WCrN (P4/nmm, no. 129) by DFT (LDA) => mean atomic volume 10.3 A^3/atom
NaCdP (F-43m, no. 216) by DFT (PBEsol) => mean atomic volume 21.2 A^3/atom
LiSb3O4I2 (Amm2) by SevenNet-l3i5+D3(BJ) (machine-learned potential) => mean atomic volume 18.9 A^3/atom
Ir (R-3m, no. 166) by hybrid DFT (HSE06) => mean atomic volume 14.0 A^3/atom; vs experimental value: Ir (Fm-3m): volume = 14.15 Å³/atom (diffraction)
Mg2Cd3S2Se3 (R3m, no. 160) by BEEF-vdW => mean atomic volume 27.5 A^3/atom
Zn3CdAs8 (P-3m1, no. 164) by DFT (PBEsol) => mean atomic volume 19.1 A^3/atom
La2HfZrN2O4 (C2) by DFT (r2SCAN) => mean atomic volume 14.0 A^3/atom
Na2BaSiTe4 (I-42m) by vdW-DF-C09 => mean atomic volume 33.9 A^3/atom
Mg3RhGa2 (Immm, no. 71), +1% uniaxial strain along [100] by MACE-MPA-0 (machine-learned potential) (remark: doubtful: it relaxed to a cell whose proportions differ from the given one's by over 8%) => mean atomic volume 18.3 A^3/atom
Mg4ZnO5 (Immm, no. 71) by DFT (PBEsol) => mean atomic volume 9.4 A^3/atom
In2GaAsSb2 (P3m1, no. 156), -0.75% biaxial strain in the (0001) plane by DFT (r2SCAN) => mean atomic volume 30.5 A^3/atom
Ge5SSeTe3 (Cm), +2% biaxial strain in the (001) plane by hybrid DFT (HSE06) => mean atomic volume 26.1 A^3/atom
In3SbTe2 (Immm) by rev-vdW-DF2 => mean atomic volume 30.3 A^3/atom
InGa4P5 (Imm2, no. 44) by PET-OMat-S (machine-learned potential) => mean atomic volume 21.9 A^3/atom
NbAl (P21/m, no. 11) by DFT (PBEsol) => mean atomic volume 16.4 A^3/atom
GaPSiSe (P3m1, no. 156) by rev-vdW-DF2 => mean atomic volume 22.6 A^3/atom
BeCdSeTe (Pmm2, no. 25) by rMS-RPBEl => mean atomic volume 25.9 A^3/atom
Pd3PtAg2S6 (P-3m1), at 16 GPa by B1WC => mean atomic volume 15.5 A^3/atom
HfZrTa2Ge2 (I4mm, no. 107) by r2SCAN-L => mean atomic volume 18.5 A^3/atom
Cd2Zn3SSe4 (R3m, no. 160), -3% biaxial strain in the (11-20) plane by HISS => mean atomic volume 23.5 A^3/atom
In4Sb3Se (Pmm2) by r2SCAN-L => mean atomic volume 28.1 A^3/atom
PtIr2 (P-3m1) by DFT (PBEsol) => mean atomic volume 14.4 A^3/atom
Al4PAs2Sb (R3m, no. 160) by SCAN => mean atomic volume 23.7 A^3/atom
Ba2Cu3AgO4 (C2/m, no. 12), at 4.5 GPa by DFT (r2SCAN) => mean atomic volume 16.0 A^3/atom